First-principles data

| crystal | space group | theory | remark | result | measured |
|---|---|---|---|---|---|
| cubic TiH2 | - | vdW-DF3-opt2 | - | net magnetization 0.00 Bohr magnetons per atom | - |
| chromite (FeCr2O4) | - | HSEsol | - | volume per atom 10.2 A^3/atom | volume = 10.50 Å³/atom (diffraction) |
| γ-TiAl | #123 | rVV10 | - | μ_spin(Ti) 0.00 μB | - |
| FeI2 | P-3m1 | revPBE+D3 | D3 may have made this false | μ_spin(Fe) 3.42 μB | ordered moment = 3.7 μB (for Fe) |